First-principles data

Q: What does rev-vdW-DF2 give for a sheet of PtSSe (remark: without LO-TO splitting)?
A: The highest optical phonon frequency at Γ is 317 cm-1.

Q: What does SevenNet-l3i5 (machine-learned potential) give for wurtzite GaSb in P63mc (+2.4% uniaxial strain along [11-20])?
A: The strain-induced change in total energy is 2.342 meV per atom and the uniaxial tensile stress (negative in compression) is 1.066 GPa.

Q: What does rigid-ion Morse (force field) give for monoclinic ZrO2 (+2% uniaxial strain along [010])?
A: The atomic volume is 11.8 Å³ per atom.
Experiment gives unstrained ZrO2 (P21/c) a volume of 11.72 Å³/atom (diffraction).

Q: What does DFT-PBEsol give for TiFePb in P-62m (at 2 GPa)?
A: The net magnetic moment μ is 0.55 μB/atom.